First-principles data

## Sn2TiSiO8 (space group Pm)
DFT (r2SCAN) results
computed electronic band gap: 2.02 eV

## GeSi4 (space group C2/m), (100) surface, 11.3 Å film, hydrogen-capped
DFT (PBEsol) results
CBM depth below vacuum: 3.69 eV

## rhombohedral ScAlGa$_2$O$_6$ (space group No. 146)
MACE-MPA-0 (machine-learned potential) results
polycrystalline transverse sound velocity: 4.112 km s⁻¹
elastic-constant Debye temperature T$_D$: 632.2 K

## Al2TaNbO8 (space group Cm)
DFT (r2SCAN) results
mean bond length at the Ta site for 5-fold coordination: 1.945 angstrom
mean bond length at the Nb site for 5-fold coordination: 1.946 angstrom

## cubic Y$_2$Zr$_2$O$_7$ (space group No. 227), V$_\text{Y}^{0}$, supercell size: 44 atoms, reference: pure elements
PET-OMat-S (machine-learned potential) results
ΔE$_f$: 13.17 eV

## trigonal Cs$_2$LiGaF$_6$ (space group No. 164)
DFT (PBE) results
cell volume per atom: 18.4 A^3/atom
experiment: volume = 17.20 Å³/atom (diffraction)

## rhombohedral YRh$_3$B (space group No. 166), Hf$_\text{Y}$, 1 of 7 replaced
PET-MAD-S 1.6 (machine-learned potential) results
substitution energy: -0.27 eV

## tetragonal Nb$_2$Mo$_3$ (space group No. 139)
DFT (PBEsol) results
density of electronic states g(E) within roughly 0.2 eV on either side of the Fermi level: 0.531 states/eV per atom

## MgMnZn$_2$Cl$_8$, 2D sheet
DFT (PBEsol) results
computed electronic band gap: 2.06 eV

## cubic SrB$_6$(110) surface (space group No. 221), slab thickness = 5.9 Å
SCAN results
remark: doubtful: it includes the strain energy of another functional's geometry
E$_{surf}$: 3.01 J m⁻²

## monoclinic ordered Ge$_{0.4}$Si$_{0.6}$ (space group No. 12)
DFT (PBEsol) results
closest contact distance among atoms other than hydrogen: 2.353 angstrom

## hexagonal Na3Sb (space group P63/mmc), (0001) surface, 9.5 Å film
DFT (r2SCAN) results
remark: doubtful: it includes the strain energy of another functional's geometry
E$_{surf}$: 0.29 J m⁻²

## SnSi3 (space group Pmma), (100) surface, 4.0 Å film, hydrogen-capped
DFT (PBE) results
computed electronic band gap: 1.35 eV

## monoclinic HfVO$_4$(100) surface (space group No. 4), slab thickness = 9.6 Å
PBEsol+U results
highest spin moment of any atom: 1.264 μB

## Al$_3$BN$_4$, 2D sheet
RPBE results
IP: 5.22 eV

## rhombohedral ordered Mg$_{0.25}$Zn$_{0.75}$O (space group No. 160)
DFT (PBEsol) results
formation energy per atom: -1.78 eV/atom

## MgGeTi2O6 (space group R3)
DFT (PBE) results
cell volume per atom: 11.3 A^3/atom

## Sc3In2GaN6 (space group R3)
r²SCAN+D3(BJ) results
formation energy per atom: -1.12 eV/atom

## hexagonal ScAgGe (space group No. 189), As$_\text{Ge}$ (next to 3 Ag and 6 Sc), 1 of 9 replaced
revTPSS results
density of electronic states g(E) within roughly 0.4 eV on either side of the Fermi level: 0.273 states/eV per atom

## hexagonal Lu(0001) surface (space group No. 194), slab thickness = 16.4 Å
DFT (PBE) results
density of electronic states g(E) within roughly 0.2 eV on either side of the Fermi level: 2.187 states/eV per atom

## rhombohedral Al$_2$O$_3$(11-20) surface (space group No. 160), slab thickness = 7.5 Å
DFT (PBEsol) results
IP: 6.73 eV

## rocksalt TiN(001) surface, slab thickness = 12.6 Å
DFT (PBEsol) results
density of electronic states g(E) within roughly 0.2 eV on either side of the Fermi level: 0.345 states/eV per atom

## cubic Sc$_3$TiN$_4$ (space group No. 221)
DFT-LDA results
cell volume per atom: 10.3 A^3/atom

## rhombohedral BiSbSeTe$_2$ (space group No. 160)
PBEsol+D3(BJ) results
remark: doubtful: the gap is so narrow that the bands may be crossed or inverted
computed min. direct gap: 0.131 eV